Computed values

Formula  Symmetry  Case  experiment  Method  Volume per atom [Å^3/atom]
SrPtF6  #225  -  -  LDA  19.2
Ti3TaIn2C2  P3m1  -  -  GAM  15.1
LuS2  #14  -  -  r2SCAN-L  19.1
Fe2PtNi3  #123  -1.6% equibiaxial strain in (001)  -  PET-OMat-S (machine-learned potential)  11.9
Cd2HgZnS4  #6  +1.5% equibiaxial strain in (001)  -  LDA  23.3
C14H4S12  #2  -  volume 15.67 Å³/atom (292 K, diffraction)  r2SCAN+D3(BJ)  15.1
Cu2Ni  Cmcm  -  -  MACE-MPA-0 (machine-learned potential)  11.6
Ni6Ag2SnPb11  #6  -  -  r2SCAN  22.4